Computed values

Task: estimate the r2SCAN result for aluminum oxide (space group R3̄, rhombohedral).
Answer: orientationally averaged electronic relative permittivity εr,∞ 2.974, directionally averaged long-wavelength refractive index 1.724 and optical anisotropy Δn (ne − no) -0.038
Experimentally, Al2O3 (R-3c) has an electronic permittivity of 3.1 (single crystal, 300 K). Experimentally, Al2O3 (corundum, R-3c) has a size of the birefringence of 0.008 (single crystal, visible). Experimentally, Al2O3 (phase not stated) has a refractive index of 1.77 (approximate).

Task: estimate the AM05 result for barium manganese arsenide (space group I4/mmm, tetragonal) (spins ferromagnetic).
Answer: electronic DOS in a window of about ±0.4 eV centered on the Fermi energy 0.764 states/eV per atom, spin polarisation near the Fermi level -19.39 % and maximum local spin moment 2.070 Bohr magnetons
In the lab, BaMn2As2 (tetragonal ThCr2Si2-type, I4/mmm) shows an ordered moment of 3.88 μB (for Mn, 10 K, neutron powder diffraction).

Task: estimate the SevenNet-l3i5 (machine-learned potential) result for Na₃AgO₃ (sodium silver oxide) (space group P4₂/mnm, tetragonal).
Answer: compression modulus 39 GPa

Task: estimate the TPSS result for intermetallic LuPd₂ (space group I4/mmm, tetragonal) (on the lattice of LuAg2) (remark: doubtful).
Answer: Fermi velocity averaged over the Fermi surface 4.191 10⁵ m/s

Task: estimate the LDA result for Ga₄TeSeS₂ (space group P3m1, trigonal).
Answer: lowest ω_opt(Γ) (< 0 if imaginary) 15.80 cm^-1

Task: estimate the PET-OMat-S+D3(BJ) (machine-learned potential) result for Al₄Te₂SeS (space group P3m1, trigonal).
Answer: Hill-averaged shear modulus GH 15.73 GPa, VRH-averaged elastic modulus E 39.59 GPa, elastic stiffness coefficient c11 78.46 GPa, elastic stiffness coefficient c12 19.56 GPa, elastic stiffness coefficient c13 9.15 GPa and elastic stiffness coefficient c33 35.01 GPa

Task: estimate the PBE result for PdCoOTe (space group R3m, rhombohedral) (on the lattice of PdCoOSe).
Answer: electronic DOS in a window of about ±0.2 eV centered on the Fermi energy 0.602 states/eV per atom, Fermi velocity averaged over the Fermi surface 3.101 10⁵ m/s, spin polarisation near the Fermi level -30.27 % and maximum local spin moment 1.914 Bohr magnetons

Task: estimate the PBE result for an ultrathin sheet of hafnium ditelluride.
Answer: electronic DOS in a window of about ±0.2 eV centered on the Fermi energy 0.236 states/eV per atom

Task: estimate the GLLB-SC result for zincblende gallium(III) phosphide (space group F4̄3m, cubic) (+2.4% biaxial strain in the (001) plane).
Answer: conduction-band effective mass 0.32 m₀
Experimentally, unstrained GaP (F-43m) has an electron mass of 0.35 m_e (298 K).

Task: estimate the PBE result for an ultrathin sheet of MnNiP₂S₆ (+1% uniaxial strain along a shortest lattice vector).
Answer: electron affinity 5.14 eV

Q: What does r2SCAN give for an ultrathin sheet of thallium(I) iodide (+2% biaxial strain in its plane)?
A: The electron affinity is 2.37 eV.

Q: What does PET-OMAD-S+D3(BJ) (machine-learned potential) give for 3R-gallium(II) selenide (remark: without LO-TO splitting)?
A: The ω_max(Γ) is 307 cm^-1.
Experiment gives it a highest zone-centre phonon of 307.4 cm⁻¹ (γ, single crystal, 298 K, A1 mode, Raman scattering).

Q: What does LDA give for manganese(II) telluride (space group P6₃/mmc, hexagonal) (+1% biaxial strain in the (11-20) plane)?
A: The total magnetic moment per atom is 0.00 μB per atom.

Q: What does PBEsol give for La₂FeAlO₆ (lanthanum iron aluminum oxide) (space group P4/mmm, tetragonal) (at 4 GPa) (remark: doubtful)?
A: The maximum local spin moment is 2.155 Bohr magnetons.

Task: estimate the PET-OMat-S (machine-learned potential) result for MgAl3 (space group Cmmm).
Answer: ΔHf 0.02 eV per atom

Q: What does GW (G0W0 from PBE) give for B1 rubidium chloride?
A: The calculated smallest direct gap is 7.949 eV.
Measurements on it find a band gap of 8.3 eV.

Task: estimate the SCAN result for Al₂NP (space group P3m1, trigonal).
Answer: ΔHf -0.86 eV per atom

Task: estimate the PBEsol result for Pb₂HfSnO₆ (lead hafnium tin oxide) (space group I4/m, tetragonal) (remark: doubtful: it includes the strain energy of another functional's geometry).
Answer: ΔHf -2.06 eV per atom

Task: estimate the MACE-MPA-0 (machine-learned potential) result for MgZnGe2O4 (space group Pm) (Pm order with 42% unlike pairs).
Answer: volume per atom 14.7 Å^3/atom

Q: What does MACE-MPA-0+D3(BJ) (machine-learned potential) give for Li₂SnTeO₆ (space group R3, rhombohedral)?
A: The elastic stiffness coefficient c44 is 99.47 GPa, the isotropic Poisson ratio (VRH) is 0.242, the longitudinal wave speed cL in a polycrystal is 6.670 km s⁻¹, the shear sound speed (polycrystalline) is 3.891 km s⁻¹ and the θD from elastic constants is 587.0 K.

Task: estimate the LDA result for Mo4S5Se3 (space group Pm) (-1.6% biaxial strain in the (001) plane).
Answer: calculated smallest direct gap 1.159 eV

Task: estimate the WC result for Li₂TaSe₂ (lithium tantalum selenide) (space group P4̄m2, tetragonal) (remark: without LO-TO splitting).
Answer: ω_max(Γ) 520 cm^-1

Task: estimate the PBEsol+D3(BJ) result for BiSbTe3 (space group Cm) (remark: doubtful).
Answer: electronic DOS in a window of about ±0.2 eV centered on the Fermi energy 0.055 states/eV per atom

Q: What does PBEsol give for Bi₂TiAlO₆ (bismuth titanium aluminum oxide) (space group P4/mmm, tetragonal)?
A: The electronic density of states at the Fermi level N(EF) is 0.302 states/eV per atom.